Formula	Space group	Case	Method	Remark	Result	experimental value
YAlN2	P3m1	-	optB88-vdW	-	hole effective mass (harmonic mean over directions) 1.710 mₑ; Hill shear modulus 40.25 GPa; isotropic Young's modulus in the Voigt–Reuss–Hill (VRH) scheme 109.4 GPa; elastic stiffness constant C11 192.3 GPa; elastic stiffness constant C12 81.03 GPa	-
Zr3SnO8	R-3	-	PW91	-	hole effective mass (harmonic mean over directions) 3.453 mₑ	-
MoNbLiO6	R3, rhombohedral	-	DFT-PBE	doubtful	hole effective mass (harmonic mean over directions) 4.938 mₑ	-
InGaAs2	Pmn21	-	DFT-r2SCAN	-	hole effective mass (harmonic mean over directions) 0.064 mₑ	-
ordered InP0.75As0.25	P3m1, trigonal	-	PBE+D3	-	hole effective mass (harmonic mean over directions) 0.103 mₑ	-
α-Si3N4	P31c	-1% biaxial strain in the (0001) plane	GFN1-xTB (tight binding)	-	hole effective mass (harmonic mean over directions) 2.429 mₑ	-
Ga3Sc2YN6	C2, monoclinic	keeping the YSc2Al3N6 lattice	DFT (LDA)	-	hole effective mass (harmonic mean over directions) 0.471 mₑ	-
indium zinc sulfide (ZnIn2S4)	I-4, tetragonal	-	DFT-PBE	-	hole effective mass (harmonic mean over directions) 0.460 mₑ	-
GaInO3	P63/mmc, hexagonal	-	WC	-	hole effective mass (harmonic mean over directions) 1.530 mₑ	-
Zr3SiO8	P-43m, cubic	+2.4% axial strain in the [110] direction	DFT-r2SCAN	doubtful	hole effective mass (harmonic mean over directions) 2.882 mₑ	-
wurtzite zinc(II) sulfide	P63mc, hexagonal	-	DFT-PBEsol	-	hole effective mass (harmonic mean over directions) 0.426 mₑ	hole mass 1.4 m_e (along c, top)
Cd3Mg4O7	Imm2	-	mBJ	-	hole effective mass (harmonic mean over directions) 1.806 mₑ	-
wurtzite aluminium phosphide	-	(11-20) in-plane biaxial strain of -2.4%	DFT (LDA)	-	hole effective mass (harmonic mean over directions) 0.493 mₑ; strain energy per atom 12.69 meV/atom; mean in-plane stress (negative in compression) -4.132 GPa	-
ordered W0.25Mo0.75Se0.5Te1.5	P3m1, trigonal	-	vdW-DF-C09	-	hole effective mass (harmonic mean over directions) 1.512 mₑ	-
ordered Ga0.375Al0.625As	P3m1, trigonal	(11-20) in-plane biaxial strain of +2.4%	DFT-r2SCAN	-	hole effective mass (harmonic mean over directions) 0.212 mₑ; strain energy per atom 12.81 meV/atom; mean in-plane stress (negative in compression) 3.695 GPa	-
ordered Hf0.5Zr0.5O2	I41/a, tetragonal	+1.5% axial strain in the [001] direction	DFT-PBE	doubtful	hole effective mass (harmonic mean over directions) 1.317 mₑ	-